Compound & Space group & System & experiment & Functional & Remark & Result \\
\hline
Ta2Se3S2 & C2/m, #12 & - & - & PBE+D3(BJ) & - & volume per atom 21.7 Å³ per atom \\
WZrC2 & R-3m, #166 & point defect Zr_W×, 28-atom supercell, elemental reference states & - & DFT-PBEsol & - & defect formation enthalpy ΔH_f -1.62 eV \\
RuNiGeSi & P21/m & (001) surface, 6.5 Å film & - & DFT-PBE & - & mean distance to the closest neighbouring atom 2.336 angstrom; slab thickness between the outermost nuclei 5.502 angstrom; shortest nearest-neighbor distance 2.287 angstrom \\
SnZnN2(100) surface & Pca21, #29 & 11.8-Å-thick slab & - & PET-MAD-S 1.6 (machine-learned potential) & - & specific surface energy 1.38 J/m2 \\
KO3Cl phase II & R3m & (11-20) surface, 14.3 Å film & - & HSE06@PBE & - & IP 7.44 eV \\
AgTi2 & I4/mmm, #139 & point defect Au_Ag, sublattice concentration 1/9 & - & DFT-PBEsol & doubtful: it includes the strain energy of another functional's geometry & substitution energy -0.90 eV \\
moganite (SiO2) & C2/c, #15 & (001) facet, 13.7-Å-thick slab & SiO2 (amorphous): electron affinity 0.9 eV (298 K) & HSE06@PBE & - & E_vac − E_CBM 4.07 eV \\
PtPI & P3m1, #156 & - & - & PBE+D3(BJ) & - & near-Fermi-level density of states (DOS, window half-width ≈ 0.2 eV) 0.420 states/eV per atom; ⟨v_F⟩ 5.590 10⁵ m/s \\
Pd2LiSb(110) surface & Fm-3m, #225 & 11.3-Å-thick slab & - & DFT-PBE & - & mean distance to the closest neighbouring atom 2.686 angstrom; slab thickness between the outermost nuclei 9.204 angstrom; shortest nearest-neighbor distance 2.592 angstrom \\
TiMoCoAl5 & P4/mmm & neutral Al vacancy (next to 8 Al and 4 Mo), 32-atom cell, from the pure elements & - & DFT-PBE & - & defect formation enthalpy ΔH_f 1.87 eV \\
ZrTiN2 & P4/mmm & (110) surface, 11.0 Å film & - & DFT-PBEsol & - & mean distance to the closest neighbouring atom 2.146 angstrom; slab thickness between the outermost nuclei 8.961 angstrom; shortest nearest-neighbor distance 2.033 angstrom \\
WP2 & Cmc21, #36 & - & - & DFT-PBE & doubtful: it includes the strain energy of another functional's geometry & ΔH_f -0.42 eV atom⁻¹ \\
IrCo2Ni & Pmmm & (110) surface, 4.2 Å film & - & DFT-PBE & not the ground state & magnetization M 1.21 μ_B/atom \\
zinc-blende BP(110) surface & F-43m, #216 & 7.9-Å-thick slab & - & DFT (LDA) & - & mean distance to the closest neighbouring atom 1.905 angstrom; slab thickness between the outermost nuclei 6.628 angstrom; shortest nearest-neighbor distance 1.877 angstrom \\
ordered ZnSn0.5Ge0.5S3 & R3, #146 & - & - & PET-MAD-S 1.6+D3(BJ) (machine-learned potential) & - & volume per atom 18.8 Å³ per atom \\
InSe & R3m & sheet, 2 layers & InSe (layered, R3m): electron affinity 4.45 eV (few layers) & r2SCAN+rVV10 & - & E_vac − E_CBM 4.46 eV \\
GaNi6Si & P4/mmm, #123 & - & - & PW91 & doubtful & near-Fermi-level density of states (DOS, window half-width ≈ 0.4 eV) 0.716 states/eV per atom \\
Al2AsSb & R3m & neutral Al-on-Sb antisite, 28-atom cell & - & HSE03 & doubtful & net spin magnetization integrated over the cell 0.437 Bohr magnetons; largest local magnetic moment (spin contribution) 0.038 Bohr magnetons \\
rock-salt LaP(001) surface & Fm-3m, #225 & 12.1-Å-thick slab & - & DFT-PBE & - & E_vac − E_F 3.70 eV \\
ordered In0.125Ga0.5Al0.375Sb0.125As0.875 & Pm, #6 & - & - & PET-OMat-S (machine-learned potential) & - & volume per atom 25.2 Å³ per atom \\
ordered Mg0.5Cd0.5S0.5Se0.5(11-20) surface & P3m1, #156 & 8.3-Å-thick slab & - & DFT (r2SCAN) & - & mean distance to the closest neighbouring atom 2.469 angstrom; slab thickness between the outermost nuclei 7.020 angstrom; shortest nearest-neighbor distance 2.372 angstrom \\
IrO2(110) surface & Pa-3, #205 & 5.2-Å-thick slab & - & DFT-PBE & doubtful: the cells may differ in a second way, such as a distortion that only some of them made, so their differences needn't come from the stated change & near-Fermi-level density of states (DOS, window half-width ≈ 0.2 eV) 0.412 states/eV per atom \\
GaAl2P3 & P3m1 & (11-20) surface, 7.7 Å film & - & MS2 & - & E_vac − E_CBM 4.30 eV \\
CdCl2 & P-4m2 & - & CdCl2 (phase not stated): band gap 6.7 eV (35 K, approximate, onset of interband transition above exciton peak, reflectance) & hybrid DFT (HSE06) & - & computed band-gap energy 4.05 eV \\